Computed values

LiSbS2 (C2/c), -0.8% uniaxial strain along [010]
functional: LDA
volume: 19 Å³/atom

Co<sub>2</sub>NiSn<sub>6</sub> (P-3m1)
functional: PET-OMat-S (machine-learned potential)
volume: 20 Å³/atom

In<sub>3</sub>GaTe<sub>2</sub>Se<sub>2</sub> (P3m1), -1% biaxial strain in the (0001) plane
functional: PBE+D3(BJ)
volume: 31 Å³/atom

InScAl<sub>2</sub>O<sub>6</sub> (Imm2)
functional: GGA-PBEsol
volume: 10 Å³/atom

Ge<sub>5</sub>OSe<sub>4</sub> (I4/mmm)
functional: SevenNet-l3i5 (machine-learned potential)
volume: 22 Å³/atom

NbMoN2 (P-3m1), +2% biaxial strain in the (0001) plane
functional: AM05
volume: 10 Å³/atom

BeGeN<sub>2</sub> (P-6m2)
functional: LDA
volume: 10 Å³/atom

Lu<sub>2</sub>AgTl (Fm-3m), at 3 GPa
functional: GGA-PBEsol
volume: 22 Å³/atom

2H-aluminium phosphide, -3.6% biaxial strain in the (11-20) plane
functional: r²SCAN
volume: 20 Å³/atom

AuSn<sub>3</sub> (Pm-3m)
functional: GGA-PBE
volume: 25 Å³/atom

CaSnNCl (R3m)
functional: PET-MAD-S 1.6 (machine-learned potential)
volume: 22 Å³/atom

CdZnO<sub>2</sub> (Pmc2<sub>1</sub>)
functional: LDA
volume: 13 Å³/atom

BaS2 (C2/c)
functional: SevenNet-l3i5 (machine-learned potential)
volume: 30 Å³/atom
experiment: volume 29.04 Å³/atom (diffraction)

hexagonal yttrium oxide sulfide
functional: PET-OMat-S (machine-learned potential)
volume: 17 Å³/atom

NbW (Cmmm), -1.5% uniaxial strain along [010]
functional: GGA-PBEsol
volume: 16 Å³/atom

AgCuIn<sub>2</sub>Se<sub>2</sub>S<sub>2</sub> (P-4), -0.8% biaxial strain in the (100) plane
functional: GGA-PBE
volume: 25 Å³/atom

AlB<sub>3</sub>N<sub>4</sub> (R3m), at 3 GPa
functional: PET-OMat-S (machine-learned potential)
volume: 7 Å³/atom

Ag<sub>2</sub>In<sub>3</sub> (P-3m1)
functional: PBE+D3(BJ)
volume: 23 Å³/atom

NbSi2C3 (P3m1)
functional: MACE-MPA-0 (machine-learned potential)
volume: 12 Å³/atom

K<sub>4</sub>BeAs<sub>2</sub> (R-3m)
functional: PET-MAD-S 1.6+D3(BJ) (machine-learned potential)
volume: 33 Å³/atom
experiment: volume 34.33 Å³/atom (diffraction)

Ta<sub>2</sub>Nb<sub>3</sub>N<sub>5</sub> (C2/m)
functional: MACE-MPA-0 (machine-learned potential)
volume: 11 Å³/atom

arsenic pentafluoride (I4/m), +1.6% biaxial strain in the (001) plane
functional: SevenNet-0+D3(BJ) (machine-learned potential)
volume: 14 Å³/atom
experiment: unstrained AsF5 (P63/mmc): volume 15.42 Å³/atom (diffraction)

HgBe3S4 (P3m1)
functional: GGA-PBE
volume: 17 Å³/atom

Eu<sub>2</sub>STe (P4/mmm), +1% uniaxial strain along [001]
functional: MACE-MPA-0 (machine-learned potential)
volume: 31 Å³/atom

Si<sub>7</sub>C<sub>4</sub>Ge<sub>3</sub> (R3m)
functional: rev-vdW-DF2
volume: 14 Å³/atom

ScAlIn<sub>2</sub>N<sub>4</sub> (P2/m), +2% biaxial strain in the (001) plane
functional: PET-OMAD-S (machine-learned potential)
volume: 11 Å³/atom

YAl<sub>2</sub>GaN<sub>4</sub> (I4/mmm)
functional: GGA-PBE
volume: 11 Å³/atom

AlBAs<sub>2</sub> (C2/m)
functional: rev-vdW-DF2
volume: 18 Å³/atom

Hf<sub>2</sub>ZrC<sub>2</sub>N (P3m1)
functional: PET-MAD-S 1.6 (machine-learned potential)
volume: 12 Å³/atom

indium(III) antimonide
functional: r2SCAN+rVV10
volume: 35 Å³/atom
experiment: volume 34.12 Å³/atom (diffraction)

Sm3FeO6 (Cmc21)
functional: PBE+U
volume: 15 Å³/atom

BaSr<sub>2</sub>Sn<sub>3</sub>O<sub>9</sub> (P4/mmm), -1.6% biaxial strain in the (001) plane
functional: PET-OMAD-S+D3(BJ) (machine-learned potential)
volume: 13 Å³/atom